- Nb2GeH2 [I4/mmm]: isotropic Eliashberg theory in PBEsol superconducting transition temperature from isotropic Eliashberg theory 4.6 K
- monoclinic Rb2ZnGeSe4 [P2_1, no. 4]: r2SCAN+rVV10 theoretical density 4.38 g/cm3, atomisation energy per atom 3.23 eV atom⁻¹
- orthorhombic BaNi2P4: r²SCAN r2SCAN full-QHA average linear CTE at 300 K 10.2 ppm/°C, percentage of the positive CTE contribution offset by negative-Grüneisen modes at 300 K (r2SCAN) 0.0 %
- orthorhombic Sr3NiO4 [Immm, no. 71]: r2SCAN+U+rVV10 formation energy per atom -2.54 eV atom⁻¹
- triclinic Al2Si2O5(OH)4 [P1, no. 1]: r2SCAN+rVV10 theoretical density 2.65 g/cm3, E_hull (compound itself excluded from the hull) 10 meV/atom, atomisation energy per atom 5.53 eV atom⁻¹ [experiment: density 2.6 g/cm³ (kaolinite)]
- matlockite (PbClF) [P4/nmm, no. 129]: HSE06 calculated minimum direct band gap 4.57 eV [experiment: optical gap 4.59 eV (single crystal, transmission edge)]
- tetragonal MgBeSe2 [I-42d, no. 122]: r²SCAN theoretical density 3.72 g/cm3, E_hull (compound itself excluded from the hull) 44 meV/atom, atomisation energy per atom 3.80 eV atom⁻¹
- hexagonal Hf6CoBi2 [P-62m, no. 189]: r²SCAN theoretical density 13.45 g/cm3, E_hull (compound itself excluded from the hull) -19 meV/atom, atomisation energy per atom 5.54 eV atom⁻¹, N(EF) 0.55 per eV per atom
- rhombohedral NaAgBr2 [R-3m, no. 166]: r²SCAN average volume per atom 25.2 Å3/atom
- tetragonal Co2B [I4/mcm, no. 140]: r²SCAN calculated E_gap 0.00 eV [experiment: band gap 0 eV (a metal, no gap)]
- BaGaH5 [Pmn21]: r²SCAN theoretical density 3.59 g/cm3, E_hull (compound itself excluded from the hull) -4 meV/atom, atomisation energy per atom 2.70 eV atom⁻¹
- monoclinic ordered CaBr0.5Cl1.5 [P2_1, no. 4]: r2SCAN+rVV10 average volume per atom 26.2 Å3/atom
- monoclinic Sc2(CN2)3 [C2/m, no. 12], gap: own, wavelength: 589, thickness: 500: r2SCAN with independent particles and r2SCAN's gap, at long wavelengths static refractive index in the independent-particle approximation 2.16, zero-frequency birefringence at the independent-particle level 0.895
- rhombohedral YCd2SbO6 [R3, no. 146]: HSE06 calculated E_gap 3.54 eV
- Ta7Ga [Im-3m]: PBEsol with the coupling to phonons γ 31.71 mJ/(mol K²)
- tetragonal LaTaF8 [P422, no. 89]: r²SCAN ε_elec from r2SCAN 2.76
- Li2MgGeO4 [P4122]: r²SCAN (remark: without LO-TO splitting) highest Γ-point phonon frequency 707 cm^-1
- enargite-type Cu3PSe4: HSE06 calculated minimum direct band gap 1.26 eV, theoretical density 5.36 g/cm3 [experiment: band gap 1.35 eV (optical band gap)]
- tetragonal NaAgIn4Pb [P4/nmm, no. 129]: r2SCAN+rVV10 magnetic moment 0.00 μ_B/atom
- W2Mo3Se2S8 [P3m1]: DD-r2SCANH with spin-orbit coupling minimum direct energy gap less the fundamental gap with the dielectric-dependent hybrid DD-r²SCANH 0.00 eV
- Ba3ZnMoO7 [Cmcm]: r²SCAN calculated E_gap 2.22 eV
- tetragonal KAg2As [P4/nmm, no. 129]: r²SCAN calculated minimum direct band gap 1.15 eV
- hexagonal ZrBeSi [P6_3/mmc, no. 194]: phonons alone in PBEsol, at 300 K electron mean free path λ (300 K) 28.6 nm
- CdAs2 [I4122]: r2SCAN, of the electrons alone, at long wavelengths birefringence magnitude 0.322, RI 3.530 [experiment: size of the birefringence 0.3 (at 10000 nm, optically positive, infrared dispersion of the refractive indices)]
- orthorhombic HfSnS3 [Cmc2_1, no. 36]: r2SCAN+rVV10 magnetic moment 0.00 μ_B/atom
- Cs3TlF6 [Fm-3m]: r²SCAN average volume per atom 24.1 Å3/atom [experiment: Cs3TlF6 (I4/mmm): volume 22.22 Å³/atom (diffraction)]
- GeTe [P63mc]: optB86b-vdW magnetic moment 0.00 μ_B/atom
- K2CuSbCl6 [Fm-3m]: HSE06 calculated minimum direct band gap 2.85 eV
- rhombohedral TlBiS2 [R3m, no. 160]: r²SCAN conduction-band effective mass 0.21 m_e
- rhombohedral RbTaB6O12 [R3, no. 146]: r2SCAN+rVV10 average volume per atom 12.6 Å3/atom
- tetragonal KIBr2Cl2 [I-42m, no. 121]: r2SCAN+rVV10 average volume per atom 33.2 Å3/atom
- orthorhombic SrIn2 [Imma, no. 74]: phonons alone in r2SCAN, at 300 K electron MFP at 300 K from r²SCAN 9.9 nm